Formula	Space group	System	Method	Remark	Result	measured
GaInS3	Cmc21	-	HSE06+D3	-	calculated smallest direct gap 3.072 eV	GaInS3 (P61): band gap = 2.73 eV (imaging spectroscopic ellipsometry)
Cd4BeMgSe6	P3m1	constrained to the MgBeZn4Se6 lattice	SCAN+rVV10	-	calculated smallest direct gap 1.576 eV	-
Zn2Pb2SSe3	R3m	constrained to the Pb2Cd2SSe3 lattice	HISS+SOC	-	calculated smallest direct gap 1.603 eV	-
K3SF	Pm-3m	-	GW (G0W0@LDA)	-	calculated smallest direct gap 4.299 eV	-
Ga4Al2PSb5	R3	-4.5% biaxial strain in the (10-10) plane, other dimensions held	PBEsol	doubtful: the gap is so narrow that the bands may be crossed or inverted	calculated smallest direct gap 0.096 eV	-
Pb2Ti4O9F2	C2/m	+2% biaxial strain in the (010) plane	GLLB-SC	-	calculated smallest direct gap 4.412 eV	-
Cd2Zn3Se3Te2	R3m	-	evGW0@r²SCAN	-	calculated smallest direct gap 1.092 eV	-
ordered CdS0.5Se0.5	R-3m	+1.5% [1-100]/[11-20] shear strain	HSE06	-	calculated smallest direct gap 0.749 eV; energy relative to the unstrained cell 0.528 meV/atom; shear stress 0.519 GPa	-
NbNaO3	P4mm	+1.8% [001]/[110] shear strain	r2SCAN	-	calculated smallest direct gap 3.285 eV	unstrained NbNaO3 (Pbcm): smallest direct gap = 4.45 eV (295 K, spectroscopic ellipsometry)
Nb2PbLi2O7	I4/mmm	-	HSE06	-	calculated smallest direct gap 3.645 eV	-
SnAsS3	C2/m	-	evGW0@r²SCAN	-	calculated smallest direct gap 2.270 eV; median energy of the optical transitions 4.759 eV	-
BaP2O4H4	Ccce	-	GW (G0W0@PBEsol)	-	calculated smallest direct gap 7.696 eV	-
LuPO4	P4/nbm	-	PBEsol+D3	-	calculated smallest direct gap 4.646 eV	LuPO4 (I41/amd): band gap = 8.3 eV
ordered Rb0.25K0.75I	Cmmm	constrained to the RbTl3I4 lattice	GW (G0W0@HSE06)	-	calculated smallest direct gap 6.426 eV	-
ScSbGa2O6	R3	-	revTPSS	-	calculated smallest direct gap 2.796 eV	-
Zn2SiO4-V	Imma	+3% biaxial strain in the (001) plane	PBEsol	-	calculated smallest direct gap 2.341 eV	unstrained Zn2SiO4 (willemite, R-3): band gap = 5.4 eV